MgMnAl9 (P63/mmc) by r2SCAN → energy of formation 0.06 eV/atom
PdAg4Au4 (I4/mmm) by r2SCAN → energy of formation -0.09 eV/atom
lanthanum chromium oxide (Imma) by r2SCAN+U → energy of formation -3.20 eV/atom; vs measured: LaCrO3 (Pnma): formation enthalpy -1536 kJ/mol, or -3.184 eV/atom (298.15 K, from solid-state cell emf measured at 875-1175 K)
Sm2Co7B3 (P6/mmm) by r2SCAN → energy of formation -0.27 eV/atom
Ti5Pt6Cu (Immm) by r2SCAN → energy of formation -0.90 eV/atom
CaCu4Al8 (I4/mmm) by r2SCAN → energy of formation -0.29 eV/atom
La7Rh5 (C2/m) by r2SCAN → energy of formation -0.70 eV/atom
Na2ZnB2O5 (C2/c) by r2SCAN → energy of formation -2.26 eV/atom
Y6Pd16Al7 (Fm-3m) by r2SCAN → energy of formation -0.95 eV/atom
SrPuF5 (C2/c) by r2SCAN → energy of formation -4.15 eV/atom
Hf2Al (P63/mmc) by r2SCAN → energy of formation -0.31 eV/atom
Ni9AlAs2 (P4/mmm) by r2SCAN → energy of formation -0.24 eV/atom
Ca5CdPb3 (P63/mcm) by r2SCAN → energy of formation -0.61 eV/atom
Li2LaPrO2Se2 (P4mm) by r2SCAN → energy of formation -2.64 eV/atom
Mn6C2N (P-31m) by r2SCAN → energy of formation -0.15 eV/atom
Ba2CeRhO6 (Fm-3m) by r2SCAN → energy of formation -2.67 eV/atom
La2Pd6Cu (C2/m) by r2SCAN → energy of formation -0.69 eV/atom
Heusler LaAg2In by r2SCAN → energy of formation -0.40 eV/atom
Ca2BiIrO6 (P21/c) by r2SCAN → energy of formation -1.92 eV/atom
Ca5MgPd6 (Immm) by r2SCAN → energy of formation -0.64 eV/atom
Sc6As2Te3Se (C2/m) by r2SCAN → energy of formation -1.53 eV/atom
TaNb3C4 (Cmmm) by r2SCAN → energy of formation -0.65 eV/atom
Ba2In2Sn (C2/m) by r2SCAN → energy of formation -0.64 eV/atom
InPuF6 (Fm-3m) by r2SCAN+U → energy of formation -3.43 eV/atom
Sr4Mg3Zn2 (C2/m) by r2SCAN → energy of formation -0.10 eV/atom
La7Sn (Fm-3m) by r2SCAN → energy of formation -0.22 eV/atom
Ta3GeC (Cmcm) by r2SCAN → energy of formation -0.57 eV/atom
Y3CrPd12 (P4/mmm) by r2SCAN → energy of formation -0.69 eV/atom
Sr3Pt2Sb4 (C2/m) by r2SCAN+rVV10 → energy of formation -0.91 eV/atom
Rb2NaCeF8 (I-4m2) by r2SCAN → energy of formation -3.13 eV/atom
infinite-layer SrFeO2 (P4/mmm) by r2SCAN+U → energy of formation -2.31 eV/atom
Sc4Ni2Al (P6_3/mmc) by r2SCAN → energy of formation -0.35 eV/atom